1. InGe6Te8 (space group No. 148), freestanding sheet, 1-layer: LDA average DOS within approximately ±0.2 eV of the Fermi level 0.786 states/eV per atom
2. (110)-oriented CaIr2Sn2 surface (space group No. 129), film thickness 4.4 Å: SCAN+rVV10 electron work function 3.93 eV
3. ScCu9Al2 (space group C2/m), neutral Al vacancy, 36-atom cell: r2SCAN mean outward NN displacement Δr around the defect 0.004 Å, largest atomic shift in the host crystal 0.178 Å
4. Ca2Pd7GaP3 (space group No. 119): WC average DOS within approximately ±0.4 eV of the Fermi level 0.408 states/eV per atom
5. (110)-oriented TaAu2Cu surface (space group No. 99), film thickness 10.1 Å: MS-PBEl electron work function 4.56 eV
6. Al3InNPAs2 (space group Pmm2): PBEsol V/N 19.8 Å^3/atom
7. (100)-oriented SrAuBi2 surface (space group No. 129), film thickness 7.1 Å: PBEsol computed band gap 0.00 eV
8. MnIn (space group No. 123): AM05 average DOS within approximately ±0.4 eV of the Fermi level 0.706 states/eV per atom, spin polarization near the Fermi level -29.34 %, maximum local spin moment 2.796 μ_B
9. WTiMo2S8 (space group No. 156), neutral antisite tungsten on the molybdenum sublattice (W(Mo)) (site 2 of 2), supercell size: 36 atoms: r²SCAN+D3(BJ) average DOS within approximately ±0.4 eV of the Fermi level 0.143 states/eV per atom
10. Hf4GeC2P (space group No. 187): r2SCAN enthalpy of formation -1.09 eV atom⁻¹
11. LT-TiPtGe, niobium dopant on a titanium site (Nb(Ti)), substituted fraction x = 1/8: PBEsol energy of substitution 1.61 eV
12. Hf2VRh5 (space group Pbam), Zr substituting for Hf, 1 in 8: HSE06 average DOS within approximately ±0.4 eV of the Fermi level 0.439 states/eV per atom
13. (110)-oriented W2PtPd3 surface (space group No. 25), film thickness 9.0 Å: HSE06 computed band gap 0.00 eV
14. Hf4Cr2CN5 (space group No. 164), neutral carbon self-interstitial (C(i)), supercell size: 48 atoms: HSE06 (remark: doubtful) total spin moment per cell 14.25 μ_B, maximum local spin moment 2.699 μ_B
15. HPbOI (space group No. 12), neutral iodine-site vacancy (V(I)), 32-atom cell, μi = μi(pure element): rVV10 formation energy E_f 3.11 eV
16. SiSbTe3 (space group No. 148): vdW-DF2 computed min. direct gap 0.596 eV; vs experiment: band gap = 0.6 eV (powder, optical absorption edge)